In the lab, unstrained SiO2 (phase not stated) shows a band gap of 9.0 eV (indirect). SiO2 (No. 141) (on the lattice of GeO2) was studied in TASK, where its computed band gap equals 6.08 eV. Within evGW0@PBEsol, In2C3N6 (No. 12) (-1.5% uniaxial strain along [100]) is found to have a computed band gap of 2.94 eV. Within DFT-HSE06, BSi2As (I-42d) (-1.5% biaxial strain in the (001) plane) is found to have a strain normal to the (001) plane of 0.955 %. Li2HgGeS2Te2 (No. 5) was studied in optB88-vdW, where its formation energy equals -0.69 eV per atom. InAl5AsSb5 (No. 156) (at 1.5 GPa) was studied in DFT-HSE06, where its lattice constant a equals 4.320 Å, its lattice constant c equals 21.12 Å, its density equals 4.541 g/cm³, its mean distance to the nearest neighbour equals 2.611 Å, its shortest distance from Al to its first shell of neighbours equals 2.439 Å and its longest distance from Al to its first shell of neighbours equals 2.649 Å. Measurements on Sc2Si2O7 (C2/m) find a refractive index of 1.803 (at 589 nm, greatest principal value). thortveitite-type Sc2Si2O7 was studied in DFT-PBEsol, where its lowest optical phonon at the zone centre (negative if imaginary) equals 136.4 cm⁻¹, its mean electronic relative permittivity equals 3.597 and its long-wavelength refractive index (mean over directions) equals 1.897. Within optB86b-vdW, ordered Al0.5In0.5Te (No. 8) is found to have a computed band gap of 0.00 eV. As measured, CaC2 (C2/c) has a density of 2.17 g/cm³ (II, X-ray density) and a = 6.6, b = 4.19, c = 7.31 Å (83 K, on the paper's own axes). CaC2-II (C2/c) was studied in DFT-HSE06, where its density equals 2.198 g/cm³, its mean distance to the nearest neighbour equals 1.684 Å, its lattice constant a equals 6.620 Å, its lattice constant b equals 4.181 Å, its lattice constant c equals 7.298 Å and its β of the conventional cell equals 106.5 °. Within DFT-HSE06, NbCuSe2 (No. 186) (remark: doubtful) is found to have a computed band gap of 0.30 eV. HIrS2 (No. 160) was studied in TPSS, where its volume equals 17.1 Å³ per atom. Within DFT-PBEsol, CsSnF2Br (No. 8) (+0.75% uniaxial strain along [010]) is found to have a lattice constant a of 7.013 Å, a lattice constant b of 7.186 Å, a lattice constant c of 6.014 Å, a density of 4.107 g/cm³, a mean distance to the nearest neighbour of 2.408 Å and a shortest distance from Sn to its first shell of neighbours of 2.060 Å. ordered Sc0.25In0.75N (No. 215) was studied in DFT-HSE06, where its lowest optical phonon at the zone centre (negative if imaginary) equals 123.7 cm⁻¹. Cu2GaBS4 (No. 82) was studied in DFT-PBEsol, where its longitudinal speed of sound in a polycrystal equals 6.215 km/s, its transverse speed of sound in a polycrystal equals 3.328 km/s and its elastic Debye temperature equals 439.6 K. Within DFT-r2SCAN, BaSrPdAg (Amm2) is found to have a density of states within about 0.2 eV of the Fermi level of 0.492 states/eV per atom and a mean Fermi velocity of 5.149 10⁵ m/s. Within r2SCAN+rVV10, AgNi3AuSn (No. 160) (remark: doubtful: the cell and its end members may not have kept one structure) is found to have an energy of mixing from AgNi4Sn and AgAu4Sn in the F-43m structure of 45.52 meV/atom. CrP4 (No. 71) was studied in SCAN+rVV10 (remark: doubtful), where its formation energy equals 0.10 eV per atom. Within BEEF-vdW, Y4NbV3Si4 (No. 121) (on the lattice of Sc4NbV3Si4) is found to have a density of states within about 0.4 eV of the Fermi level of 0.841 states/eV per atom, a spin polarisation near the Fermi level of 0.83 % and a largest spin moment on one atom of 0.073 μB. Within DFT-r2SCAN, ordered Sr2.5Ca1.5RuN4 (No. 1) is found to have a volume of 16.9 Å³ per atom. WRu5 (No. 189) was studied in DFT-PBEsol (remark: without LO-TO splitting), where its highest zone-center phonon frequency equals 244 cm⁻¹. Within BLYP, Zr3SnO (No. 221) (remark: doubtful: it includes the strain energy of another functional's geometry) is found to have a formation energy of -1.12 eV per atom. Within TASK, RbScSe2 (No. 166) is found to have a mean electron effective mass of 0.86 electron masses. Within DFT-PBEsol, RbSe (No. 71) is found to have a formation energy of -0.89 eV per atom. Within WC, WMoRhPt (Pmmm) is found to have a density of states within about 0.2 eV of the Fermi level of 0.699 states/eV per atom and a mean Fermi velocity of 4.349 10⁵ m/s. Within r2SCAN+SOC, YPdZnGa2 (I-4m2) is found to have a volume of 18.1 Å³ per atom. CaMg2CdO4 (No. 65) (+1.5% biaxial strain in the (001) plane) was studied in DFT-PBEsol, where its static dielectric constant equals 69.7. Ti2NbSi2 (No. 127) was studied in rMS-RPBEl, where its density of states within about 0.4 eV of the Fermi level equals 0.504 states/eV per atom. Within DFT-PBEsol, TiTaCu (No. 129) (at 3 GPa) is found to have a volume of 14.9 Å³ per atom. ordered Cd0.4Hg0.6S0.2Te0.8 (No. 8) (-0.8% uniaxial strain along [010]) was studied in DFT-r2SCAN, where its lowest optical phonon at the zone centre (negative if imaginary) equals 15.79 cm⁻¹. BaHAt (No. 129) was studied in r2SCAN+rVV10, where its volume equals 30.0 Å³ per atom. Within r2SCAN+rVV10, TiCuSiP (No. 129) is found to have a formation energy of -0.64 eV per atom. TiSi2C3 (No. 156) was studied in DFT-PBEsol, where its formation energy equals -0.17 eV per atom. ordered Ba0.5SrCa1.5SiCl2 (No. 5) was studied in DFT-HSE06, where its formation energy equals -1.46 eV per atom.